Calculated properties

Task: estimate the DFT-LDA result for Cs2I3K (space group P-3m1) (remark: doubtful: it includes the strain energy of another functional's geometry).
Answer: ΔE_f -1.8 eV atom⁻¹

Q: What does PBEsol+D3 give for bismuth selenochloride (BiSeCl) (space group P3m1) (remark: doubtful: it relaxed to a cell whose proportions differ from the given one's by over 8%; without LO-TO splitting)?
A: The highest-frequency Γ mode without LO–TO splitting is 196 cm^-1.

Task: estimate the GGA-PBEsol result for Au3BaSi (space group I4mm).
Answer: volume per atom 22 Å^3/atom

Task: estimate the GGA-PBEsol result for GeTe2 (space group Pbcn) (+6.75% shear strain between [100] and [001]) (remark: without LO-TO splitting).
Answer: highest-frequency Γ mode without LO–TO splitting 154 cm^-1

Q: What does GGA-PBEsol give for In3BP4 (space group P-4m2)?
A: The shear modulus (VRH average) is 36.82 GPa, the aggregate Young's modulus Y (VRH) is 95.64 GPa, the elastic stiffness c11 is 128.0 GPa, the elastic stiffness c12 is 40.33 GPa and the elastic stiffness c13 is 62.01 GPa.

Task: estimate the PET-OMat-S (machine-learned potential) result for CoCuNiTa (space group Pmmm) (remark: without LO-TO splitting).
Answer: highest-frequency Γ mode without LO–TO splitting 239 cm^-1

Task: estimate the DFT-LDA result for FeO6Sn2Zn (space group R3) (remark: doubtful: it includes the strain energy of another functional's geometry).
Answer: ΔE_f -1.6 eV atom⁻¹

Task: estimate the GGA-PBEsol result for B3InN4 (space group P-43m) (external pressure of 12 GPa).
Answer: volume per atom 8 Å^3/atom

Q: What does GGA-PBEsol give for Cu7Al (space group P-6m2)?
A: The intrinsic resistivity at 300 K is 4 μΩ cm.

Task: estimate the GGA-PBEsol result for Ba2SiZn (space group R3m).
Answer: volume per atom 35 Å^3/atom

Q: What does PET-OMAD-S (machine-learned potential) give for Heusler TiNi2Ga (space group Fm-3m)?
A: The longitudinal sound velocity v_l (polycrystalline) is 5.454 km/s, the polycrystalline shear wave velocity is 2.515 km/s and the Debye temperature (elastic) is 365.7 K.

Task: estimate the PET-MAD-S 1.6 (machine-learned potential) result for Ge8Si3Sn (space group Pmm2).
Answer: ΔE_f 0.0 eV atom⁻¹

Task: estimate the SOGGA result for SrMgSb (space group I4/mmm).
Answer: lowest zone-centre optic mode frequency (negative when imaginary) 65.34 cm^-1

Task: estimate the SevenNet-0 (machine-learned potential) result for rock-salt barium oxide (under uniaxial strain of +2.4% in the [001] direction, other dimensions fixed).
Answer: E_strain 4.026 meV atom⁻¹ and σ (uniaxial, tension positive) 2.326 GPa

Task: estimate the GGA-PBEsol result for GaHfS (space group P4/nmm).
Answer: intrinsic resistivity at 300 K 23 μΩ cm

Q: What does rMS-RPBEl give for CGa2Ru2Y (space group P4/mmm)?
A: The volume per atom is 15 Å^3/atom.

Q: What does MACE-MPA-0 (machine-learned potential) give for Al4CuRh3 (space group P4/mmm)?
A: The bulk modulus B_0 is 178 GPa.

Task: estimate the GGA-PBEsol result for Cd3LiPt4 (space group I4/mmm) (remark: without LO-TO splitting).
Answer: highest-frequency Γ mode without LO–TO splitting 359 cm^-1

Q: What does GGA-PBEsol give for Al2NbNi (space group P4/mmm)?
A: The Debye temperature (elastic) is 524.2 K.

Q: What does evGW0@PBEsol give for GaInSSe (space group C2/m)?
A: The theoretical band-gap energy is 2.0 eV.

Q: What does HSE12 give for CrMnS6Ta (space group Cm)?
A: The magnetic moment per atom is 0.7 μB/atom.

Task: estimate the HISS+SOC result for CdSSeSn (space group P-6m2) (cell parameters taken from CdPbSSe).
Answer: theoretical band-gap energy 0.6 eV

Q: What does DFT-LDA give for Ba2F2OSe2V2 (space group I4/mmm) (remark: not the ground state; doubtful: it relaxed to a cell whose proportions differ from the given one's by over 8%)?
A: The volume per atom is 17 Å^3/atom.

Task: estimate the HISS result for ordered TaGe0.5Si1.5 (space group P4/nmm).
Answer: D(E) averaged from about 0.4 eV below to about 0.4 eV above E_F 0.219 states/eV per atom

Task: estimate the GFN1-xTB (tight binding) result for GePb4Te5 (space group I4/mmm).
Answer: elastic stiffness c44 13.39 GPa, isotropic Poisson ratio (VRH) 0.294, longitudinal sound velocity v_l (polycrystalline) 4.127 km/s, polycrystalline shear wave velocity 2.228 km/s and Debye temperature (elastic) 242.7 K

Q: What does PET-MAD-S 1.6 (machine-learned potential) give for arsenopyrite-type AsRuS?
A: The volume per atom is 16 Å^3/atom.

Task: estimate the HSE result for AgInPdPt (space group Pmmm).
Answer: ΔE_f -0.5 eV atom⁻¹

Q: What does HSE give for CdMgO5Zn3 (space group Imm2)?
A: The theoretical band-gap energy is 2.2 eV.

Q: What does PBEsol+DMFT give for GeS4V (space group I41md)?
A: The largest screened d-shell local moment in the paramagnetic phase is 0.647 Bohr magnetons, the largest instantaneous d-shell magnetic moment is 1.842 Bohr magnetons and the quasiparticle mass enhancement 1/Z is 1.782.

Q: What does r²SCAN give for RuZn2Zr (space group P4/mmm) (cell parameters taken from ZrRuAu2)?
A: The average nearest-neighbor distance is 2.772 Å and the avg. NN distance at the Zn site (12 neighbors) is 2.887 Å.

Q: What does HSE06+D3 give for γ-gallium selenide (space group R3m) (+4.5% shear, axes [11-20] and [1-100])?
A: The theoretical lowest direct bandgap is 1.879 eV, the E_strain is 5.620 meV atom⁻¹ and the shear stress σ_s is 1.719 GPa.
Experimentally, unstrained GaSe (R3m) has a band gap of 2.0 eV.

Q: What does HLE17 give for C3PtSi3Sn (space group Pm)?
A: The theoretical band-gap energy is 0.0 eV.